compound; symmetry; case; functional; remark; result; experimental value
CuIr₂O₆; No. 136; fluorine substitutional on oxygen (site 1 of 2), 1 in every 24 substituted; hybrid DFT (HSE06); doubtful: the cells may differ in a second way, such as a distortion that only some of them made, so their differences needn't come from the stated change; density of states within about 0.4 eV of the Fermi level 0.336 states/eV per atom; -
ordered Zr₀.₅Ti₀.₅Zn₂; No. 216; -; v2-sregTM; -; "density of states within about 0.4 eV of the Fermi level 0.621 states/eV per atom; spin polarisation near the Fermi level -16.05 %; largest spin moment on one atom 1.035 μB"; -
magnesium silicide; No. 189; arsenic substitutional on silicon (site 2 of 2), 1 in every 18 substituted; hybrid DFT (HSE06); -; density of states within about 0.4 eV of the Fermi level 0.161 states/eV per atom; -
TaPt2SSe5; Cm; -; r²SCAN+D3(BJ); -; density of states within about 0.4 eV of the Fermi level 0.433 states/eV per atom; -
LaAg8Te6; R-3; Sb substituting for Ag (7-fold site), 1 in 16; mBEEF; -; density of states within about 0.4 eV of the Fermi level 0.075 states/eV per atom; -
CoNi₂Pt₂; No. 107; -; DFT-PBEsol; -; "density of states within about 0.4 eV of the Fermi level 1.343 states/eV per atom; spin polarisation near the Fermi level -44.93 %; largest spin moment on one atom 1.863 μB"; -
Ge₃Si₂Sn; No. 4; neutral germanium monovacancy (next to 3 Si and 1 Sn), simulation box of 24 atoms; hybrid DFT (HSE06); -; density of states within about 0.4 eV of the Fermi level 0.149 states/eV per atom; -
Cu3Au-type GeMn₃; -; -; DFT-PBEsol; -; "density of states within about 0.4 eV of the Fermi level 1.190 states/eV per atom; spin polarisation near the Fermi level 47.62 %; largest spin moment on one atom 1.680 μB"; ordered moment = 0.87 μB (powder, for Mn, saturation magnetisation per Mn)
Bi₉La₂Sr; No. 123; neutral bismuth monovacancy (site 3 of 4), simulation box of 24 atoms; DFT (LDA); -; density of states within about 0.4 eV of the Fermi level 0.576 states/eV per atom; -
Ge7Si4C3; R3m; neutral Ge vacancy (site 2 of 7), 42-atom cell; AM05; -; density of states within about 0.4 eV of the Fermi level 0.136 states/eV per atom; -
Cr₃NPd; No. 166; nickel substitutional on palladium, 1 in every 7 substituted; DFT-PBEsol; -; "density of states within about 0.4 eV of the Fermi level 1.216 states/eV per atom; net spin moment of the cell 0.054 μB"; -
CrNbPt₆; No. 123; neutral interstitial hydrogen, simulation box of 32 atoms; DFT-PBEsol; -; "density of states within about 0.4 eV of the Fermi level 0.740 states/eV per atom; spin polarisation near the Fermi level 54.77 %; net spin moment of the cell 14.68 μB; largest spin moment on one atom 3.231 μB"; -
Zr2Nb2C3; C2/m; -; DFT (r2SCAN); -; "density of states within about 0.4 eV of the Fermi level 0.307 states/eV per atom; shear modulus (Hill average) 140.8 GPa; Young's modulus (Hill average) 344.0 GPa; Poisson's ratio (Hill average) 0.222; longitudinal speed of sound in a polycrystal 7.527 km/s; transverse speed of sound in a polycrystal 4.500 km/s"; -
Ni2InSn; Pmm2; -; BEEF-vdW; -; density of states within about 0.4 eV of the Fermi level 0.510 states/eV per atom; -
CaYC4; P4/nmm; -; DFT (r2SCAN); -; density of states within about 0.4 eV of the Fermi level 0.183 states/eV per atom; -
nickel monoboride; No. 15; neutral interstitial hydrogen, simulation box of 32 atoms; DFT-PBEsol; -; density of states within about 0.4 eV of the Fermi level 0.449 states/eV per atom; -
ScHf3Ir12; P4/mmm; neutral H interstitial, 32-atom cell; vdW-DF-cx; -; density of states within about 0.4 eV of the Fermi level 0.774 states/eV per atom; -
Al₂Co₈TiW; No. 156; -; DFT-PBEsol; -; "density of states within about 0.4 eV of the Fermi level 1.262 states/eV per atom; spin polarisation near the Fermi level -9.44 %; largest spin moment on one atom 0.778 μB"; -
Al₃Pd₂Sc₃Si; No. 157; -; hybrid DFT (HSE06); -; density of states within about 0.4 eV of the Fermi level 0.324 states/eV per atom; -
Sn5Te7; P-3m1; Sb substituting for Sn (site 2 of 3), 1 in 15; DFT (r2SCAN); -; density of states within about 0.4 eV of the Fermi level 0.473 states/eV per atom; -
Mo₂PtTi; No. 131; -; mBEEF; -; density of states within about 0.4 eV of the Fermi level 1.078 states/eV per atom; -
Ta₃TiV₈; No. 156; neutral vanadium monovacancy (site 1 of 4), simulation box of 36 atoms; GAM; -; density of states within about 0.4 eV of the Fermi level 1.374 states/eV per atom; -
VAgAl2; P4/mmm; neutral Ag-on-V antisite, 32-atom cell; r²SCAN+D3(BJ)-ATM; -; density of states within about 0.4 eV of the Fermi level 0.392 states/eV per atom; -
AuPt₁₂Sb₃; No. 123; zinc substitutional on platinum (site 1 of 5), 1 in every 24 substituted; DFT-PBEsol; -; density of states within about 0.4 eV of the Fermi level 0.537 states/eV per atom; -